Computed values

| formula | symmetry | system | functional | remark | result | measured |
|---|---|---|---|---|---|---|
| LiGa2Sn | Fm-3m | - | GGA-PBEsol | doubtful: the cell is unstable against strain in DFT | elastic constant C11 26.04 GPa; elastic constant C12 53.60 GPa; elastic constant C44 2.35 GPa | - |
| RbSe3Cl | R3m | - | SevenNet-l3i5 (machine-learned potential) | doubtful: it relaxed to a cell whose proportions differ from the given one's by over 8% | elastic constant C11 26.79 GPa; elastic constant C12 36.80 GPa; elastic constant C13 9.95 GPa; elastic constant C33 13.28 GPa; elastic constant C44 -2.02 GPa | - |
| rhombohedral NaN3 | - | - | PET-MAD-S 1.6 (machine-learned potential) | - | elastic constant C11 36.05 GPa; elastic constant C12 12.37 GPa; elastic constant C13 21.33 GPa; elastic constant C33 102.1 GPa; elastic constant C44 0.15 GPa | - |
| LuAsO3 | R-3c | - | SevenNet-l3i5 (machine-learned potential) | doubtful: the cell is unstable against strain in DFT | elastic constant C11 142.6 GPa; elastic constant C12 187.9 GPa; elastic constant C13 82.36 GPa; elastic constant C33 105.8 GPa; elastic constant C44 47.94 GPa | - |
| TiNi2B | Fm-3m | - | SevenNet-0 (machine-learned potential) | doubtful: the cell is unstable against strain in DFT | elastic constant C11 126.4 GPa; elastic constant C12 155.9 GPa; elastic constant C44 -56.61 GPa | - |
| TiTaC | R3m | - | MACE-MPA-0 (machine-learned potential) | - | elastic constant C11 366.2 GPa; elastic constant C12 142.9 GPa; elastic constant C13 97.53 GPa; elastic constant C33 280.6 GPa; elastic constant C44 -10.69 GPa | - |
| Ni2AgGe | Fm-3m | - | PET-OMat-S (machine-learned potential) | - | elastic constant C11 142.1 GPa; elastic constant C12 144.6 GPa; elastic constant C44 1.55 GPa | - |
| MgPd | Pm-3m | on the lattice of MgAu | PET-OMat-S (machine-learned potential) | - | elastic constant C11 48.30 GPa; elastic constant C12 55.65 GPa; elastic constant C44 38.58 GPa | - |
| Ga2CS | P63/mmc | - | PET-OMat-S (machine-learned potential) | - | elastic constant C11 223.1 GPa; elastic constant C12 77.27 GPa; elastic constant C13 45.48 GPa; elastic constant C33 255.9 GPa; elastic constant C44 -11.14 GPa | - |
| AuZnAs | F-43m | - | GGA-PBEsol | doubtful: the cell is unstable against strain in DFT | elastic constant C11 73.99 GPa; elastic constant C12 99.15 GPa; elastic constant C44 -49.00 GPa | - |
| D019 Ti3Al | - | - | PET-OMAD-S (machine-learned potential) | - | elastic constant C11 -505.0 GPa; elastic constant C12 762.5 GPa; elastic constant C13 71.35 GPa; elastic constant C33 189.3 GPa; elastic constant C44 11.24 GPa | C11 176.2 GPa, C12 89 GPa (single crystal, rectangular parallelepiped resonance), C13 62.6 GPa (single crystal, rectangular parallelepiped resonance), C33 225.1 GPa (single crystal, rectangular parallelepiped resonance), C44 64.1 GPa (single crystal, rectangular parallelepiped resonance) |
| HfP2 | P6/mmm | - | MACE-MPA-0 (machine-learned potential) | doubtful: the cell is unstable against strain in DFT | elastic constant C11 187.8 GPa; elastic constant C12 247.2 GPa; elastic constant C13 131.4 GPa; elastic constant C33 286.8 GPa; elastic constant C44 -8.96 GPa | - |